Computed values

crystal; space group; system; theory; remark; result; measured
Hf1 O8 V1 Zr2; Pmm2; -; PBE; -; formation energy -3.02 eV per atom; -
Cd4 S1 Se1 Te2; P3m1; -; revPBE; -; theoretical smallest direct gap 0.171 eV; -
tetragonal cesium superoxide; -; at 2 GPa; PBE; -; "resistivity times mean free path, ρλ (in the basal plane) 22.18 10⁻¹⁶ Ω m²; resistivity times mean free path, ρλ (along c) 7.968 10⁻¹⁶ Ω m²"; -
monoclinic InGaO₃; -; (001) in-plane biaxial strain of -1.6%; PBEsol; -; "longest distance from O to its first shell of neighbours 1.868 Å; strain normal to the (001) plane 1.208 %"; -
PtSiCSn; P3m1; -; SevenNet-l3i5 (machine-learned potential); doubtful: it includes the strain energy of another functional's geometry; formation energy 0.13 eV per atom; -
KPtS6I; P312; -; MACE-MPA-0 (machine-learned potential); -; "shear modulus (Hill average) 7.29 GPa; Young's modulus (Hill average) 19.42 GPa; elastic constant C11 39.74 GPa; elastic constant C12 22.38 GPa; elastic constant C13 11.81 GPa; elastic constant C33 19.44 GPa"; -
Cu2 Fe1 Sb2 W1; P4mm; -; PBEsol; -; net magnetic moment 0.00 μB per atom; -
Ge1 Si1; P3m1; -; PBE; -; volume 22.1 Å³ per atom; -
Bi2 Mg1 O6 Ti1; R3; -; RPBE; doubtful; hole mass (harmonic mean over directions) 1.739 m_e; -
Ru2MnPt3Ni2; Cmmm; -; PET-OMat-S (machine-learned potential); -; lowest optical phonon at the zone centre (negative if imaginary) 73.50 cm⁻¹; -
ZnSc₂O₄ spinel; -; -; PBEsol; without LO-TO splitting; highest zone-center phonon frequency 620 cm⁻¹; -
SrTiO3; P63/mmc; +3.6% biaxial strain in the (0001) plane; PBEsol; -; theoretical band gap 1.62 eV; unstrained SrTiO3 (Pm-3m): band gap 3.2 eV (298 K)
alpha-quartz SiO2; P3221; -; PBEsol; without LO-TO splitting; highest zone-center phonon frequency 1140 cm⁻¹; highest zone-centre phonon 1157 cm⁻¹ (1.5 K, infrared reflectivity fit)
Cu1 Ga1 Ru1; I4mm; -; PET-OMAD-S (machine-learned potential); -; "shear modulus (Hill average) 46.50 GPa; Young's modulus (Hill average) 128.6 GPa; elastic constant C11 196.0 GPa; elastic constant C12 175.3 GPa; elastic constant C13 168.4 GPa; elastic constant C33 231.6 GPa"; -
W4Ag3; Fmm2; -4.5% uniaxial strain along [001]; PBE; -; "density of states within about 0.2 eV of the Fermi level 0.620 states/eV per atom; energy relative to the unstrained cell 22.45 meV/atom; uniaxial stress, positive in tension -9.335 GPa"; -
WMoO6; Amm2; -1.5% biaxial strain in the (001) plane; rev-vdW-DF2; -; "longest distance from W to its first shell of neighbours 1.927 Å; strain normal to the (001) plane 2.321 %"; -